Calculated properties

[r2SCAN] CoNi3Si4 in Pmc2_1, no. 26, +0.8% biaxial strain in the (001) plane: calculated E_gap = 0.00 eV
[PBE] Al2NP in P3m1: GH = 56.18 GPa, Hill Young's modulus EH = 144.2 GPa, elastic stiffness coefficient c11 = 177.9 GPa, elastic stiffness coefficient c12 = 77.59 GPa, elastic stiffness coefficient c13 = 62.05 GPa, elastic stiffness coefficient c33 = 247.2 GPa
[LDA] InGaP2 in P3m1, +1.6% uniaxial strain along [0001]: volume per atom = 22.4 Å3/atom
[PET-OMat-S (machine-learned potential)] hcp Au: volume per atom = 18.0 Å3/atom [experiment: volume = 17.77 Å³/atom (diffraction)]
[PBE] PbGe3Se3Te in P4/mmm, no. 123 (remark: doubtful: it includes the strain energy of another functional's geometry): formation enthalpy = -0.15 eV per atom
[PW91] Mo4IrPt3 in Pmm2, no. 25, -1.5% biaxial strain in the (001) plane: mean density of states in a window of roughly ±0.2 eV centred on EF = 0.555 states/eV per atom
[PBEsol] CrVO4-type PVO4, -0.75% biaxial strain in the (001) plane: net spin moment = 0.33 Bohr magnetons per atom
[MACE-MPA-0 (machine-learned potential)] rock salt AlAs: formation enthalpy = -0.22 eV per atom [experiment: AlAs (zincblende, F-43m): formation enthalpy = -116.3 kJ/mol, or -0.6027 eV/atom (300 K)]